We ran mBEEF on Sn2P2Te5 (P-3m1) (remark: doubtful: it includes the strain energy of another functional's geometry) and found that its E_f is 0.11 eV/atom.
In the lab, unstrained P2Zn (P41212) shows a volume of 19.99 Å³/atom (diffraction). When red P2Zn (+1% equibiaxial strain in (001)) is calculated with DFT-PBEsol, the atomic volume is 19.6 Å³ per atom.
When Cu5Sn (R32) is calculated with MACE-MPA-0 (machine-learned potential) (remark: without LO-TO splitting), the highest optical phonon frequency at Γ is 220 1/cm.
We ran AM05 on Ag3In (I4/mmm) and found that its density of states within about 0.2 eV of the Fermi energy is 0.278 states/eV per atom and its Fermi-surface average of vF is 13.25 10⁵ m/s.
When Mg4O7Te (R3) is calculated with DFT-r2SCAN, the E_f is -1.52 eV/atom.
We ran PBEsol+SOC on MnPrSi (P4/nmm) (remark: doubtful) and found that its net spin moment is 0.12 μB per atom.
We ran DFT-PBEsol on BiS3Sb2Sc6 (C2/m) and found that its E_f is -1.41 eV/atom.
When Al2Au2S2SeTe (P1) is calculated with DFT-r2SCAN, the crystal density is 6.032 g cm⁻³, the ⟨dNN⟩ is 2.353 angstrom, the unit cell dimension a is 6.372 angstrom, the b is 6.394 angstrom, the unit-cell parameter c is 6.572 angstrom and the average distance from the Au site to its 4 nearest neighbors is 2.752 angstrom.
We ran SCAN on As2Cd2Ra (P-3m1) and found that its calculated direct band gap is 0.353 eV.
We ran DFT-HSE06 on GdAgO2 (R-3m) and found that its E_f is -2.26 eV/atom.
When CuS2Y (P3m1) is calculated with DFT (LDA) (remark: without LO-TO splitting), the highest optical phonon frequency at Γ is 358 1/cm.
When ZnLaNi2As2 (P-3m1) is calculated with DFT-r2SCAN, the intrinsic resistivity at 300 K is 72.7 μΩ cm.
We ran PET-OMat-S (machine-learned potential) on L12 Pd3Ti and found that its maximum phonon frequency at Γ (simulation cell) is 239.7 1/cm.
We ran DFT (LDA) on AlCu2Hf (Fm-3m) (fixed TiCu2Al cell) and found that its density of states within about 0.2 eV of the Fermi energy is 0.272 states/eV per atom and its Fermi-surface average of vF is 8.048 10⁵ m/s.
When AuInNi2 (P4/mmm) is calculated with DFT (LDA), the lowest ω_opt(Γ) (< 0 if imaginary) is 102.2 1/cm.
We ran PET-OMAD-S (machine-learned potential) on AgGaZr (P-6m2) and found that its Hill-averaged shear modulus GH is 46.84 GPa, its E_VRH is 122.7 GPa, its C11 is 199.5 GPa, its C12 is 79.50 GPa, its C13 is 85.16 GPa and its C33 is 111.7 GPa.
In experiments on unstrained GaSe (phase not stated), the smallest direct gap is 2.11 eV (77 K, at zone centre, electroreflectance). We ran HSE06+D3(BJ) on GaSe (C2/m) (fixed GaTe cell) and found that its calculated direct band gap is 1.331 eV.
In the lab, CdF2 (Fm-3m) shows a volume of 13.03 Å³/atom (diffraction). When fluorite CdF2 (Fm-3m) is calculated with rev-vdW-DF2, the atomic volume is 13.3 Å³ per atom.
When AgMgY2 (Fm-3m) is calculated with DFT (LDA), the lowest ω_opt(Γ) (< 0 if imaginary) is 74.39 1/cm.
We ran MS2 on zinc-blende SiGe (F-43m) (+0.75% uniaxial strain along [110]) and found that its atomic volume is 21.5 Å³ per atom.
When TaSn3S4Se4 (P3m1) is calculated with DFT (LDA), the density of states within about 0.4 eV of the Fermi energy is 0.478 states/eV per atom.
We ran TM on ordered Hf1.5Ti0.5Pd (P4mm) (-0.8% equibiaxial strain in (001)) and found that its atomic volume is 18.1 Å³ per atom.
When AgAl3Ti2 (R-3m) is calculated with DFT-r2SCAN (remark: without LO-TO splitting), the highest optical phonon frequency at Γ is 515 1/cm.
We ran DFT-HSE06 on BeHg2Se2Te (Cmc2_1) and found that its avg. NN distance (Se) is 2.214 angstrom.